DFT results

1. ordered In0.5Ga0.5N (P-4m2): HSE06@PBE calculated band gap 1.29 eV [experiment: In0.5Ga0.5N (alloy, wurtzite, P63mc): band gap 1.75 eV (film, 295 K, optical absorption)]
2. TlCl (thallium chloride) (Fm-3m), fixed CsCl cell: GW (G0W0 from PBE) calculated band gap 4.89 eV [experiment: unstrained TlCl (Pm-3m): band gap 3.2 eV (single crystal, luminescence excitation spectra)]
3. L21-TiNi2Al: RPBE volume 13.0 Å³ per atom
4. B1 strontium sulfide, uniaxial strain ε = +1.2% along [111]: LDA energy relative to the unstrained cell 0.655 meV/atom, uniaxial stress, positive in tension 0.852 GPa
5. Rb3KH4 (Pm-3m): PBEsol bulk modulus 13 GPa
6. WGeTa (I4mm): PBEsol bulk modulus 223 GPa
7. TaVN2 (Pmm2), fixed TaNbN2 cell: PBE density of states within about 0.2 eV of the Fermi level 0.094 states/eV per atom
8. LiBGeO4 (I-4), ε_biax = -0.8% in the (001) plane: PBEsol lowest optical phonon at the zone centre (negative if imaginary) 231.3 cm⁻¹, mean lattice thermal conductivity at 300 K 21.05 W/(m K), lattice thermal conductivity across the c axis at 300 K 20.79 W/(m K), lattice thermal conductivity along the c axis at 300 K 21.59 W/(m K), mean lattice thermal conductivity at 300 K with a single isotope of each element 21.92 W/(m K)
9. ordered Sc0.5Ga0.5N (P3m1), ε_biax = -2% in the (0001) plane: MACE-MPA-0 (machine-learned potential) volume 12.8 Å³ per atom
10. CaCu2Si2 (I4/mmm): PET-OMAD-S (machine-learned potential) (remark: without LO-TO splitting) highest zone-center phonon frequency 433 cm⁻¹
11. ordered Sc0.5Al0.5N (P4/nmm): r2SCAN lattice constant a 3.081 Å, lattice constant c 8.441 Å, density 4.143 g/cm³, mean distance to the nearest neighbour 2.007 Å
12. Mg2Pb (magnesium plumbide) (Fm-3m): WC volume 27.0 Å³ per atom [experiment: volume 26.38 Å³/atom (293 K, diffraction)]
13. antifluorite lithium selenide, ε_biax = -1% in the (111) plane: PBE+D3(BJ) volume 16.5 Å³ per atom [experiment: unstrained Li2Se (Fm-3m): volume 18.05 Å³/atom (diffraction)]
14. ordered AlAs0.5Sb0.5 (P-4m2), ε_biax = -1% in the (001) plane: PBEsol volume 25.6 Å³ per atom
15. TiAgPt2 (P-6m2): r2SCAN (remark: without LO-TO splitting) highest zone-center phonon frequency 301 cm⁻¹
16. cubic boron arsenide, ε_biax = -2.4% in the (001) plane: PBEsol Poisson's ratio (Hill average) 0.177, longitudinal speed of sound in a polycrystal 7.950 km/s, transverse speed of sound in a polycrystal 4.981 km/s, elastic Debye temperature 691.5 K [experiment: unstrained BAs (F-43m): Debye temperature 668 K (single crystal, calorimetric, low-temperature heat capacity); unstrained BAs (cubic, F-43m): Poisson's ratio 0.22]